With HSE06, we obtain for triclinic HfTiFe₃Sb₂ (space group #1) a ΔH_f of 0.02 eV/atom.

Calculations on ε-titanium monoxide with r²SCAN yield a lattice parameter a of 4.979 angstrom, a c-axis length of 2.867 angstrom, a density of 5.169 g/cc and an avg. NN distance r_NN of 2.008 angstrom. In experiments on it, a = 4.994, c = 2.877 Å (single crystal, X-ray diffraction). In experiments on TiO (phase not stated), the density is 4.88 g/cm³.

With r²SCAN, we obtain for hexagonal MnRuP (space group #189) (remark: not the ground state) a transverse sound velocity v_t of the polycrystalline aggregate of 3.515 km s⁻¹ and a θ_D from elastic constants of 492.0 K.

With HSE06, we obtain for rhombohedral RbKCl₂F₁₂ (space group #148) (-1% (112̄0) biaxial strain) a c-axis length of 14.66 angstrom, a density of 2.848 g/cc, an avg. NN distance r_NN of 1.917 angstrom, a minimum distance from F to its nearest neighbors of 1.766 angstrom and a d_max from F to its first coordination shell of 1.777 angstrom.

With MACE-MPA-0 (machine-learned potential), we obtain for hexagonal Ta₆FeAl₂ (space group #189) a modulus of rigidity (Hill average) of 63.97 GPa, a Hill Young's modulus E_H of 171.6 GPa, an elastic constant C11 of 260.9 GPa, an elastic constant C12 of 116.7 GPa, an elastic constant C13 of 158.6 GPa and an elastic constant C33 of 232.9 GPa.

Calculations on CdI2-type nickel dioxide (P3̄m1 before relaxation) with rev-vdW-DF2 yield a bulk modulus of 73 GPa.

Calculations on orthorhombic CaAsF (space group #63) with SevenNet-l3i5 (machine-learned potential) (remark: doubtful: it relaxed to a cell whose proportions differ from the given one's by over 8%) yield a ΔH_f of -2.26 eV/atom.

Calculations on monoclinic Sc₂SSe₂ (space group #12) with AM05 yield a m_h* (harmonic average over directions) of 0.372 m_e.

With LDA, we obtain for monoclinic C₄H₄I₂HgN₂ (space group #15) a CBM effective mass of 0.52 m_e.

Calculations on trigonal SrSbAsO₆ (space group #149) with SevenNet-l3i5 (machine-learned potential) yield a lowest optical phonon frequency at Γ (imaginary shown as negative) of 116.0 cm⁻¹.

With HSE12s, we obtain for orthorhombic BaZnHgGa₂ (space group #44) a mean atomic volume of 24.2 Å³ per atom.

Calculations on orthorhombic sodium selenate (space group #63) (-1.5% uniaxial strain parallel to [010]) with PET-OMat-S (machine-learned potential) yield a mean atomic volume of 14.4 Å³ per atom. Experimentally, unstrained Na2SeO4 (Fddd) has a volume of 13.94 Å³/atom (diffraction).

With HSE12, we obtain for orthorhombic Ta₆CrMo₅ (space group #71) (+3% (010) biaxial strain, out-of-plane dimension fixed) a density of electronic states g(E) within roughly 0.4 eV on either side of the Fermi level of 0.699 states/eV per atom.

With PBEsol, we obtain for tetragonal MnCu₄Hg₅ (space group #123) (-2.4% (001) biaxial strain) a calculated electronic band gap of 0.00 eV.

Calculations on rhombohedral NaScTe₂ (space group #166) with HSE12 yield a calculated electronic band gap of 1.69 eV. In the lab, it shows a band gap of 1.2 eV (powder, optical absorption).

With HSE06, we obtain for tetragonal Rb₂LiAuH₆ (space group #139) a ΔH_f of -0.17 eV/atom.

With PET-MAD-S 1.6 (machine-learned potential), we obtain for monoclinic ZrRuSi (space group #11) a mean atomic volume of 16.0 Å³ per atom. When ZrRuSi (P-62m) is measured, the volume is 15.78 Å³/atom (diffraction).

With PBEsol+SOC, we obtain for trigonal manganese(II) perrhenate (space group #164) (+1.5% (0001) biaxial strain) (remark: not the ground state) a magnetization M of 0.45 μB/atom.

With HSE06, we obtain for tetragonal AgAuZnSiTe₄ (space group #82) a ΔH_f of -0.23 eV/atom.

With PBEsol, we obtain for triclinic MgZnSe₂ (space group #1) a relative energy vs. Pmc21 ordering of 2.437 meV/atom.

With MACE-MPA-0 (machine-learned potential), we obtain for tetragonal Pb₂Cd₃SeTe₄ (space group #107) (external pressure of 6 GPa) a mean atomic volume of 27.5 Å³ per atom.

Calculations on rhombohedral ReNbS₄ (space group #160) with r2SCAN+D3(BJ) yield a calculated electronic band gap of 0.00 eV. Experiment gives ReNbS4 (alloy, P-6m2) an optical gap of 1.03 eV (1 layer, FTIR absorption onset).

Calculations on monoclinic sodium pyrosilicate (space group #13) (+2% (001) biaxial strain) with r²SCAN yield a CBM effective mass of 0.49 m_e.

With PBEsol, we obtain for cubic SrTiIrGa (space group #216) a ΔH_f of -0.14 eV/atom.